How well do first-principles methods describe VP2O7 (P-1)?

Volume: calculated: DFT-PBE 13.24 Å³/atom; r2SCAN+U 12.56 Å³/atom; DFT-r2SCAN 12.52 Å³/atom | expt.: 13.61 Å³/atom (293 K, diffraction)